| Compound | Symmetry | System | Functional | Remark | Result | lab value |
|---|---|---|---|---|---|---|
| Ta4WC5 | I4/mmm | (001) surface, 11.0 Å film | r2SCAN+SOC | - | electronic density of states near the Fermi level (within about 0.2 eV) 0.330 states/eV per atom | - |
| Cd4HgS4Se | P1 | As substituting for S (site 4 of 4), 1 in 12 | HSE06 hybrid DFT | - | calculated largest spacing between adjacent energy levels near the Fermi level 1.111 eV | - |
| MgO | Ibam | P atom occupying an O lattice site (site 2 of 3), 1 in 24 | HSE06 hybrid DFT | - | calculated occupied-unoccupied gap 1.675 eV; total magnetic moment per cell 1 μB; maximum atom-resolved spin moment 0.437 μB | - |
| K3MoSe4 | I-43m | - | r2SCAN meta-GGA | - | electronic density of states near the Fermi level (within about 0.4 eV) 0.307 states/eV per atom; spin polarisation of the electronic states near the Fermi level 95.64 %; maximum atom-resolved spin moment 0.856 μB | - |
| Fe4Pt2Pd2Ni | - | (100) surface slab, about 11 Å thick (on the ordered crystal's own axes), with Ag for the outermost Pd | r2SCAN meta-GGA | - | WF 4.28 eV | - |
| Ba2InGaO5 | Ima2 | Zn atom occupying a Ga lattice site, 1 in 4 | DFT (PBEsol) | - | substitution energy 2.82 eV | - |
| HfCu4Al | F-43m | Au atom occupying a Cu lattice site, 1 in 16 | r2SCAN meta-GGA | - | cell length a 6.934 Å; average nearest-neighbor distance at the 6-coordinate dopant site 2.551 Å; ΔV_atom/V_atom 2.314 % | - |
| MgPt5Ag2 | I4/mmm | - | EAM (force field) | without LO-TO splitting | highest-frequency Γ mode without LO–TO splitting 391 cm⁻¹ | - |
| HfIrAl5 | P4/mmm | Nb substituting for Hf, 1 in 4 | r2SCAN meta-GGA | - | substitution energy 0.63 eV | - |
| Cs2FeF4 | I4/mmm | - | DFT (PBEsol) | - | magnetization M 0.57 μB/atom | - |
| Ba2In2O5 | C2/m | Pb atom occupying an In lattice site, 1 in 8 | r2SCAN meta-GGA | doubtful | calculated largest spacing between adjacent energy levels near the Fermi level 0.993 eV | Ba2In2O5 (Ima2): optical gap = 2.94 eV (at an unstated temperature, by diffuse reflectance spectroscopy, on a polycrystal) |
| KScSe2 | R-3m | - | HSE06 hybrid DFT | - | calculated largest spacing between adjacent energy levels near the Fermi level 2.324 eV; calculated occupied-unoccupied gap 2.324 eV | - |
| 15R-SiC | R3m | Ir atom occupying a Si lattice site (site 2 of 5), 1 in 20 | r2SCAN+D3(BJ)-ATM | doubtful | total magnetic moment per cell 0.219 μB; maximum atom-resolved spin moment 0.071 μB | - |
| 1T-NbS2 | - | Se atom occupying a S lattice site, 2.78% Se | HSE06+D3(BJ) | doubtful: the cells may differ in a second way, such as a distortion that only some of them made, so their differences needn't come from the stated change | electronic density of states near the Fermi level (within about 0.4 eV) 0.302 states/eV per atom | - |
| Cs2NaAsBr6 | Fm-3m | neutral Cu in an interstitial position, 30-atom cell | DSH | doubtful | calculated largest spacing between adjacent energy levels near the Fermi level 3.219 eV | - |
| HfZr3N2 | Amm2 | (010) face, 15.2 Å film | DFT-LDA | doubtful: it includes the strain energy of another functional's geometry | γ_surf 2.53 J/m² | - |